AlGa4N2Sb3 [R3m] / DFT-r2SCAN / density of states within about 0.2 eV of the Fermi energy 0.137 states/eV per atom
RuIn3 intermetallic [P42/mnm], uniaxial [100] strain of -1.6% / DFT-HSE06 (remark: doubtful: the k-points may have missed a band edge, or a crossing of bands) / computed E_gap 0.57 eV
In7P4Sb3 [R3m] / DFT-r2SCAN / volume per atom 29.6 A^3/atom
Mg4RhPd2Ag intermetallic [R-3m], biaxial ε∥ = +1%, (0001) plane / vdW-DF-C09 / density of states within about 0.2 eV of the Fermi energy 0.412 states/eV per atom
TaTiAl10 intermetallic [R-3], biaxial ε∥ = -0.5%, (11-20) plane / MACE-MPA-0 (machine-learned potential) / volume per atom 15.7 A^3/atom
Sc4H11F [Cm] / DFT-PBEsol / Debye temperature from elastic wave velocities 764.6 K
GePt4Si2SnSr2 [P-4m2], at a pressure of 8 GPa / TPSS / density of states within about 0.2 eV of the Fermi energy 0.408 states/eV per atom
TiV2C2 [Immm] / MACE-MPA-0 (machine-learned potential) / E_f -0.68 eV/atom
As3Be2SbSi2 [C2] / DFT-r2SCAN / direction-averaged hole mass mh (harmonic mean) 0.210 m_e / median energy of optical excitations 4.493 eV
BMg3N3 [P4/mmm], biaxial ε∥ = +0.75%, (100) plane / DFT-PBEsol / volume per atom 10.8 A^3/atom [experiment: unstrained BMg3N3 (P63/mmc): volume = 12.46 Å³/atom (diffraction)]
Br4KSb [C2/m] / rev-vdW-DF2 / E_f -1.22 eV/atom
FeCo2Ni intermetallic [I-4m2], biaxial ε∥ = +0.8%, (001) plane / DFT-PBEsol / element-resolved orbital moment for the most magnetic element 0.049 μB / E(ε) − E(0) 0.956 meV atom⁻¹
Li2Ba7Cd2P12O40 [P-1] / vdW-DF-cx / volume per atom 13.6 A^3/atom
Mn3S2Te [P63mc] / SevenNet-l3i5 (machine-learned potential) / G_VRH 12.53 GPa / modulus of elasticity (Hill average) 34.34 GPa / C11 62.65 GPa / C12 40.48 GPa / C13 32.56 GPa / C33 61.09 GPa
strontium cobalt vanadium oxide SrCo3V4O12 [Im-3] / DFT-PBEsol / magnetization M 0.40 Bohr magnetons per atom
NiAl2 [Fm-3m] / PET-OMat-S (machine-learned potential) / volume per atom 15.2 A^3/atom